Calculated properties

Calculations on ordered AlSb0.25As0.75 (space group P-43m) (+1.5% biaxial strain in (001), no Poisson relaxation) with MACE-MPA-0+D3(BJ) (machine-learned potential) (remark: without LO-TO splitting) yield a maximum zone-center phonon frequency (no LO-TO splitting) of 328 1/cm. With DFT-LDA, we obtain for ordered Mg0.2Cd0.2Zn0.6O (space group R3m) an electron band mass of 0.12 m0. Experimentally, WN (P-6m2) has a volume of 10.23 Å³/atom (diffraction). With GGA-PBEsol, we obtain for δ-tungsten mononitride a cell volume per atom of 10 Å3/atom. With r²SCAN, we obtain for Pb3ZrTi2O9 (space group Cmmm) (at 1.5 GPa) a longest center-to-vertex distance in the Pb coordination polyhedron of 3.020 angstrom and a relative volume change of -0.860 %. With r²SCAN, we obtain for TaTiSi4 (space group Amm2) a DOS within ~0.2 eV of EF of 0.388 states/eV per atom. In the lab, unstrained NiFe (P4/mmm) shows a volume of 11.49 Å³/atom (diffraction). With GGA-PBEsol, we obtain for tetrataenite (NiFe) ((001)-plane biaxial strain: -3%) a cell volume per atom of 10 Å3/atom. With r2SCAN+rVV10, we obtain for Hf2TiCrN4 (space group P2/m) ((100)-plane biaxial strain: -1.5%) a magnetic moment per atom of 0.2 μ_B/atom. Calculations on ScTi2V (space group Pmm2) (using the ScHf2V cell parameters) with GGA-PBE yield a DOS within ~0.2 eV of EF of 1.385 states/eV per atom, an average Fermi velocity of 1.715 10⁵ m/s, a spin polarisation in the vicinity of the Fermi level of 12.81 % and a highest spin moment of any atom of 1.607 Bohr magnetons.